First-principles data

cubic CuPt₇ in Fm3̄m, (001) plane strained biaxially by +1% by GFN1-xTB (tight binding) -> volume 17 Å³/atom [lab value: unstrained CuPt7 (Fm-3m): volume = 14.77 Å³/atom (diffraction)]
tetragonal Sc₂Sr₃O₆ in I4/mmm, strained +6.75% in shear between [100] and [001] by DFT (PBEsol) -> hole mass (harmonic mean over directions) 1.261 m_e, energy relative to the unstrained cell 10.04 meV/atom, shear stress 3.215 GPa
trigonal W₂TiO₈ in P3̄m1 by r2SCAN+rVV10 (remark: doubtful) -> hole mass (harmonic mean over directions) 3.734 m_e
Hf2Fe2Ir2TlGa in P-4m2 by r2SCAN meta-GGA -> density 15.18 g/cm³, mean distance to the nearest neighbour 2.693 Å, lattice constant a 4.422 Å, lattice constant c 12.61 Å, mean distance from the Tl site to its 8 nearest neighbours 2.761 Å
triclinic C₁₂H₁₀Cl₂HgN₂O₄ in P1̄, (001) plane strained biaxially by -3% by r2SCAN+D3(BJ) -> electron effective mass 4.42 m_e
Heusler AlFe₂V by DFT (PBEsol) -> density of states within about 0.2 eV of the Fermi level 0.105 states/eV per atom
monoclinic Bi₃Ag₂Au₄ in C2/m by PET-OMAD-S (machine-learned potential) -> formation energy 0.1 eV/atom
tetragonal ZrSr₂O₂Se₂ in I4/mmm, fixed Sr₂ZrO₂S₂ cell by r2SCAN meta-GGA -> onset of strong absorption (10 per μm) 2.879 eV, reflectance at 589 nm 22.32 %, refractive index at 589 nm 2.789, extinction coefficient at 589 nm 0.067, refractive index at 193 nm 2.561, extinction coefficient at 193 nm 1.449
rhombohedral Bi₂CuKRb₂Cs₂ in R3̄m by HSE06 hybrid DFT -> theoretical band gap 0.8 eV
rhombohedral Co₃FeSc₂ in R3̄m, (0001) plane strained biaxially by +0.8% by DFT (PBEsol) -> volume 13 Å³/atom
monoclinic C₃H₃BrN₂O₃ in P2₁/m, (001) plane strained biaxially by -0.5% by rVV10 -> energy relative to the unstrained cell 0.055 meV/atom, mean in-plane stress, positive in tension -0.109 GPa
tetragonal ordered Cd₀.₅Zn₀.₅S in P4/mmm, fixed CdZnSe₂ cell by DFT (PBEsol) -> elastic Debye temperature 262.7 K
tetragonal CuAu₇ in I4/mmm by DFT (PBEsol) -> lowest optical phonon at the zone centre (negative if imaginary) 56.14 cm⁻¹
orthorhombic GaBN₂ in Aem2 by r2SCAN+rVV10 -> lattice constant a 5.811 Å, lattice constant b 6.116 Å, lattice constant c 4.792 Å, density 4.233 g/cm³, mean distance to the nearest neighbour 1.552 Å, shortest distance from B to its first shell of neighbours 1.454 Å
SrAl2SnO6 in R32 by DFT-LDA -> theoretical band gap 0.8 eV
tetragonal Ru₈Pd in I4/mmm by r2SCAN meta-GGA -> density of states within about 0.2 eV of the Fermi level 1.041 states/eV per atom, shear modulus (Hill average) 182.5 GPa, Young's modulus (Hill average) 457.0 GPa, elastic constant C11 562.7 GPa, elastic constant C12 134.6 GPa, elastic constant C13 222.1 GPa